DFT results

With DFT (r2SCAN), we obtain for Ag1 Na1 S1 (space group #194) an atomic volume of 20.1 Å^3/atom.
With PET-OMAD-S+D3(BJ) (machine-learned potential), we obtain for In1 S1 (space group #166) (-1% biaxial strain in the (0001) plane) an atomic volume of 24.3 Å^3/atom. When unstrained In1 S1 (Pnnm) is measured, the volume is 23.29 Å³/atom (diffraction).